DFT results

compound	symmetry	case	experiment	theory	remark	result
PbAlO(BO$_3$)	Pnma	-	a = 6.921, b = 5.713, c = 8.021 Å (diffraction, on the paper's own axes)	rVV10	-	lattice parameter a 6.825 Å; b lattice parameter 5.821 Å; c-axis length 8.312 Å
PbCu$_2$O$_2$	C2/c	-	-	SCAN	-	formation energy -0.75 eV/atom
zinc-blende BeSe	F-43m	-	smallest direct gap 5.5 eV (zincblende, direct gap at zone centre)	r2SCANh	-	theoretical lowest direct bandgap 5.63 eV
orthorhombic perovskite NdGaO$_3$	-	-	-	HSE06+D3	-	formation energy -2.88 eV/atom
NaCl-type BaTe	-	on the r2SCAN+rVV10 structure	-	r2SCAN0	-	theoretical lowest direct bandgap 3.59 eV
Ni$_3$TeO$_6$	R3	-	-	r²SCAN	in its own antiferromagnetic order	net spin moment 0.00 Bohr magnetons per atom
orthorhombic perovskite NdScO$_3$	-	-	-	PBE+D3	-	isotropic modulus of rigidity 83.9 GPa; isotropic Young's modulus 215 GPa; orientation-averaged Poisson's ratio 0.284; elastic stiffness coefficient c$_{11}$ 277 GPa; elastic stiffness coefficient c$_{12}$ 110 GPa; elastic stiffness coefficient c$_{13}$ 125 GPa
FeOCl	Pmmn	-	-	PBE+D3	D3 may have made this false; in its own antiferromagnetic order	net spin moment 0.00 Bohr magnetons per atom